Calculated properties

formula, method, calculated band gap [eV], experiment
rock-salt LiBr, HSE06, 6.2, band gap = 7.6 eV